DFT results

compound	symmetry	case	functional	remark	E_form [eV per atom]	measured
ordered ZrS0.8Se1.2	C2/m	-	r2SCAN+D3(BJ)	-	-1.69	-
CdCsMg3P3	Pmm2	-	r²SCAN	-	-0.69	-
AuBa4Rh	C2/m	-	LDA	-	-0.29	-
Ba2O3Sr	C2/m	C2/m site ordering	SevenNet-0 (machine-learned potential)	-	-2.61	-
Al4CuTi2	R-3m	-	r²SCAN	-	-0.13	-
Nb2O8TiW	Cmmm	-	r²SCAN	-	-2.69	-
PbSe2Zn	C2/m	-	LDA	doubtful: it includes the strain energy of another functional's geometry	-0.40	-
BaPb2SrTe4	P2/m	-	MS2	doubtful: it includes the strain energy of another functional's geometry	-1.07	-
MgNi2Si2Zn3	P3m1	-	OFR2	doubtful: it includes the strain energy of another functional's geometry	-0.23	-
C2GaSiZr4	P-6m2	-	BEEF-vdW	doubtful: it includes the strain energy of another functional's geometry	-0.78	-
TaTi4W5	P4/mmm	-	SevenNet-0 (machine-learned potential)	-	-0.21	-
Li5O4Rh	C2/m	-	PBEsol	-	-1.63	-
CaF2-type Al2Pt	-	-	PBEsol	-	-0.87	formation enthalpy = -252 kJ/mol (quoted from the de Boer and Pretorius compilations)
Bi2In4SSe	I-4m2	-	r²SCAN	-	-0.29	-
Ni2O6SnZr	R3	FM state	SCAN	doubtful: it includes the strain energy of another functional's geometry	-2.21	-
ScGaAlN3	P3m1	-	LDA	-	-1.36	-